Computed values

[PET-OMat-S (machine-learned potential)] rock-salt HfC (Fm-3m), +1.5% uniaxial strain along [110], other dimensions held (remark: without LO-TO splitting): highest Γ-point phonon frequency = 370 cm-1
[r²SCAN] AlO₃Sb (R3m) (remark: without LO-TO splitting): highest Γ-point phonon frequency = 701 cm-1
[PBEsol] skutterudite iridium triantimonide, biaxial ε_∥ = -0.8%, (111) plane (remark: without LO-TO splitting): highest Γ-point phonon frequency = 219 cm-1
[HISS+SOC] ScAl2Si (I4/mmm) (remark: without LO-TO splitting): highest Γ-point phonon frequency = 366 cm-1
[PBEsol] C15 LaNi₂ (remark: without LO-TO splitting): highest Γ-point phonon frequency = 233 cm-1
[MACE-MPA-0 (machine-learned potential)] AgCuMgSe₂ (P2/c) (remark: without LO-TO splitting): highest Γ-point phonon frequency = 284 cm-1
[HSE06] AlCuNi₂ (I4/mmm), biaxial ε_∥ = -0.5%, (001) plane (remark: without LO-TO splitting): highest Γ-point phonon frequency = 318 cm-1
[PET-OMAD-S (machine-learned potential)] GePt₂SnTi₂ (R3m) (remark: without LO-TO splitting): highest Γ-point phonon frequency = 291 cm-1
[HISS] MoP (molybdenum phosphide) (P6̄m2), biaxial ε_∥ = -1%, (112̄0) plane (remark: without LO-TO splitting): highest Γ-point phonon frequency = 448 cm-1 [lab value: unstrained MoP (P-6m2): highest zone-centre phonon = 409 cm⁻¹ (single crystal, Raman at room temperature)]
[PBEsol] AsCsHNa (P3m1) (remark: without LO-TO splitting): highest Γ-point phonon frequency = 1932 cm-1
[PBEsol] O₄PRb₂Tl (Imm2) (remark: without LO-TO splitting): highest Γ-point phonon frequency = 991 cm-1
[r²SCAN] As₃CsMgZn₃ (Pmm2) (remark: without LO-TO splitting): highest Γ-point phonon frequency = 312 cm-1